Computed values

formula  symmetry  system  functional  remark  result  expt.
ordered In$_{0.5}$Ga$_{0.5}$AlO$_3$  Cm, #8  neutral V$_\text{O}$ (next to 1 Al and 2 Ga), 30-atom host supercell, chemical potentials taken from the elemental phases  LDA  doubtful: it includes the strain energy of another functional's geometry  defect formation energy 4.42 eV  -
BN  Cmc2$_1$, #36  neutral B$_\text{i}$, biaxially strained by +1.6% in the (11$\bar{2}$0) plane, cell of 32 atoms  PBEsol  -  net spin moment of the cell 0.906 μB; largest spin moment on one atom 0.329 μB  -
MnFeCo$_2$  P4mm, #99  (110) surface, thickness t = 3.4 Å  PBEsol  -  surface energy 2.97 J/m2  -
ordered Sn$_{0.5}$Si$_{0.5}$O$_2$  Cmmm, #65  (010) surface, thickness t = 9.7 Å  PBEsol  -  electron affinity 5.66 eV  -
KLaAl$_8$  C2/m, #12  (010) surface, thickness t = 6.6 Å  PBE  doubtful  density of states within about 0.2 eV of the Fermi level 0.486 states/eV per atom  -
ordered Ga$_{0.6}$Al$_{0.4}$As$_{0.8}$Sb$_{0.2}$  R3m, #160  -  PET-OMAD-S (machine-learned potential)  -  bulk modulus 60 GPa  -
Li$_2$CoTiO$_4$  C2/m, #12  Ni$_\text{Li}$, Ni doping level: 8.33%  PBE  -  lattice constant a 9.916 Å; lattice constant b 2.942 Å; lattice constant c 5.114 Å; mean distance from the doped site to its 6 nearest neighbours 2.115 Å; change in volume per atom 0.102 %  -
Ru  -  (001) thin film, ca. 10 Å thick, outermost ruthenium exchanged for copper  LDA  -  work function 4.72 eV  -
GaAl$_3$N$_3$P  P3m1, #156  -  MACE-MPA-0 (machine-learned potential)  without LO-TO splitting  top optical phonon 695 cm-1  -
beta-PbO  -  atomically thin sheet, number of layers: 1  r2SCAN  -  electron affinity 1.83 eV  -
Hf$_4$TiSnS$_{12}$  P$\bar{1}$, #2  -  r2SCAN+D3(BJ)  -  lattice constant a 6.878 Å; lattice constant b 6.879 Å; lattice constant c 9.506 Å; density 5.328 g/cm³; mean distance to the nearest neighbour 2.502 Å; mean spacing of the layers 5.857 Å  -
Hf$_2$NbN$_3$  Immm, #71  neutral V$_\text{N}$ (site 1 of 2), supercell of 30 atoms  PBEsol  -  mean outward shift of the defect site's first shell of neighbours 0.028 Å; largest shift of a host atom 0.046 Å  -
Mg5SSe3Te  Imm2  (100) surface, 8.6 Å film  PBE+D4  -  ionization energy 5.47 eV  -
ZrTaC$_2$  P4/mmm, #123  neutral O$_\text{i}$, 32-atom host supercell, chemical potentials taken from the elemental phases  PBEsol  -  defect formation energy 1.10 eV  -
Ge2N2O  Cmc21  (110) surface, 4.9 Å film  HSE06@PBE  -  computed smallest direct gap 3.481 eV  -
L10 NiZn  -  (110) surface, thickness t = 7.7 Å  LDA  doubtful  density of states within about 0.2 eV of the Fermi level 0.443 states/eV per atom  -
SnO$_2$  P3$_1$21, #152  -  HSE06@PBE  -  computed band gap 3.29 eV  SnO2 (P42/mnm): band gap = 3.7 eV (n-type)
HfO2  Pca21  (010) surface, 15.0 Å film  WC  -  ionization energy 7.09 eV  -
TiN  P-6m2  (11-20) surface, 8.6 Å film  PBEsol  -  net moment 0.00 μB/atom  -
GaSe  -  Te substituting for Se in a sheet, 1 in 18  HSE06@PBE  -  computed widest gap near the Fermi level 2.736 eV; computed gap between filled and empty levels 2.736 eV  -
Hf$_2$ZrSe$_6$  C2/m, #12  atomically thin sheet, 3L  PBE+D3(BJ)  -  electron affinity 5.14 eV  -
Y$_3$Au$_2$  P4/mbm, #127  (100) surface, thickness t = 4.0 Å  PW91  -  density of states within about 0.2 eV of the Fermi level 1.129 states/eV per atom  -
tetragonal MoGe$_2$  -  (110) surface, thickness t = 9.4 Å  PBE  -  work function 4.26 eV  -
ordered InSe$_{0.75}$S$_{0.25}$  P3m1, #156  neutral V$_\text{S}$, supercell of 32 atoms  HSE06@PBE  -  computed widest gap near the Fermi level 0.828 eV; computed gap between filled and empty levels 0.828 eV  -
GaAlS$_3$  C2/m, #12  -  PBEsol  -  volume 19.0 Å³/atom  -
tetragonal ZrOS  P4/nmm  -  SevenNet-0+D3(BJ) (machine-learned potential)  -  energy of formation -2.61 eV/atom  -
simple cubic Ge  -  -  WC  -  volume 19.1 Å³/atom  Ge (Fd-3m): volume = 22.63 Å³/atom (diffraction)
MoN  P63/mmc  (11-20) surface, 4.2 Å film  r2SCAN  -  work function 4.03 eV  MoN (phase not stated): work function = 5.33 eV (capacitor top electrode material)
ordered W$_{0.75}$Mo$_{0.25}$S$_{1.5}$Se$_{0.5}$  P3m1, #156  neutral Li$_\text{i}$, 36-atom host supercell, chemical potentials taken from the elemental phases  PET-MAD-S 1.6 (machine-learned potential)  doubtful: it includes the strain energy of another functional's geometry  defect formation energy -1.23 eV  -
ordered Cs$_{0.75}$Rb$_{0.25}$Cl  Im$\bar{3}$m, #229  -  PBE  doubtful: it includes the strain energy of another functional's geometry  energy of mixing from RbCl and CsCl in the Pm-3m structure 5.929 meV/atom  -
CSi7  Cm  -  WC  doubtful: it includes the strain energy of another functional's geometry  energy of formation 0.15 eV/atom  -
TiTaO$_4$  I$\bar{4}$m2, #119  (100) surface, thickness t = 5.9 Å  MACE-MPA-0 (machine-learned potential)  -  surface energy 0.78 J/m2  -